DFT (PBEsol) predicts that the (0 1 0) face of TaNb₅Ru₆ (Immm) (10.3 Å film) has a workfunction of 4.27 eV.

WC gives the (110) surface of TaRuAu (I4mm) (4.7 Å film) a workfunction of 4.91 eV.

WC predicts that the (112̄0) face of Co₃Al₄ (R3m) (5.4 Å film) has a workfunction of 4.05 eV.

DFT (r2SCAN) gives the (10-10) surface of Sc4PdNi2Zn (R-3m) (6.5 Å film) a workfunction of 3.41 eV.

DFT-LDA predicts that the (100) surface of KAgInCl6 (C2) (3.5 Å film) has a workfunction of 6.37 eV.

DFT (r2SCAN) gives the (112̄0) face of Ti₂In (P6₃/mmc) (4.7 Å film) a workfunction of 4.20 eV.

DFT (PBEsol) gives the (112̄0) face of SrIr₂CuGa₄ (R3̄m) (4.2 Å film) a workfunction of 3.27 eV.

hybrid DFT (HSE06) predicts that a (110)-oriented film of MnPtCuAl (about 11 Å thick) has a workfunction of 4.56 eV.

PBEsol+SOC predicts that the (1 1 0) face of Hf₂CrIn (P4/mmm) (6.9 Å film) has a workfunction of 4.42 eV.

DFT-LDA gives the (1 1 0) face of AuCu (Pm3̄m) (6.5 Å film) (remark: doubtful) a workfunction of 5.33 eV.

vdW-DF-cx gives the (0 1 0) face of pyrite PdSe₂ (12.0 Å film) a workfunction of 4.90 eV. As measured, PdSe2 (puckered pentagonal layered, Pbca) has a work function of 4.88 eV (film, 20 layers, Kelvin probe force microscopy).

DFT (PBEsol) predicts that the (100) surface of RuPS (P21/c) (5.3 Å film) has a workfunction of 4.93 eV.

DFT (r2SCAN) predicts that the (112̄0) face of EuAl₂Ge₂ (P3̄m1) (6.3 Å film) has a workfunction of 3.91 eV.

DFT (r2SCAN) predicts that the (0 0 1) face of TiPdSi (Pnma) (3.7 Å film) has a workfunction of 3.74 eV.

HISS predicts that the (1 1 1) face of L12 MnPd₃ (6.7 Å film) has a workfunction of 4.81 eV.

DFT (PBEsol) gives the (1 0 0) face of SrLaGe₄ (I4̄m2) (4.5 Å film) a workfunction of 3.54 eV.

r²SCAN+SOC predicts that the (001) surface of ScPtIn2 (Cmcm) (7.6 Å film) has a workfunction of 4.01 eV.

r²SCAN+SOC predicts that the (112̄0) face of Zr₃N₂ (R3m) (8.0 Å film) has a workfunction of 3.27 eV.

DFT-LDA predicts that P on the S site (PS) (site 1 of 3) in a sheet of In₂Ga₂S₃Te₃ (1 in 6) (remark: doubtful) has a workfunction of 5.81 eV.

hybrid DFT (HSE06) gives the (0 0 1) face of In₂Cu₂Sn (C2/c) (5.7 Å film) a workfunction of 4.33 eV.

hybrid DFT (HSE06) gives the (1 0 0) face of Au₈Zn₂Sn (C2/m) (7.1 Å film) (remark: doubtful) a workfunction of 4.86 eV.

BEEF-vdW gives the (1 1 0) face of TiMnRhGe (F4̄3m) (12.6 Å film) a workfunction of 4.54 eV.

DFT (r2SCAN) predicts that the (110) surface of Ti2Pd3Ag (P4/mmm) (8.0 Å film) has a workfunction of 4.34 eV.

rev-vdW-DF2 gives a two-dimensional crystal of BaPbI (R3̄m) (1 layer) (remark: doubtful) a workfunction of 4.73 eV.

hybrid DFT (HSE06) gives the (0001) face of CaMg₃ (P6₃/mmc) (10.6 Å film) a workfunction of 3.61 eV.

r²SCAN+rVV10 predicts that the (1 0 0) face of CsAgBiCl₆ (C2) (10.7 Å film) (remark: doubtful: the cells may differ in a second way, such as a distortion that only some of them made, so their differences needn't come from the stated change) has a workfunction of 6.33 eV.

DFT-LDA gives the (100) surface of IrCu (C2/m) (4.3 Å film) a workfunction of 5.58 eV.

DFT (PBEsol) predicts that a (100)-oriented film of TiNiSi₂ (about 11 Å thick (on the ordered crystal's own axes), with Zr for the outermost Ti) has a workfunction of 4.22 eV.

hybrid DFT (HSE06) predicts that the (101̄0) face of SrRh₂ (P6₃/mmc) (4.7 Å film) (remark: doubtful) has a workfunction of 2.41 eV.

DFT (r2SCAN) gives the (1 0 0) face of Pd₂AuIn₂ (P4/mbm) (3.7 Å film) a workfunction of 4.48 eV.

SG4 gives the (0 1 0) face of ordered Hf₀.₅Zr₁.₅S₃ (C2/m) (21.3 Å film) a workfunction of 3.91 eV.

DFT (PBEsol) predicts that the (112̄0) face of Hf₂ZrN₂ (R3m) (11.2 Å film) has a workfunction of 3.44 eV.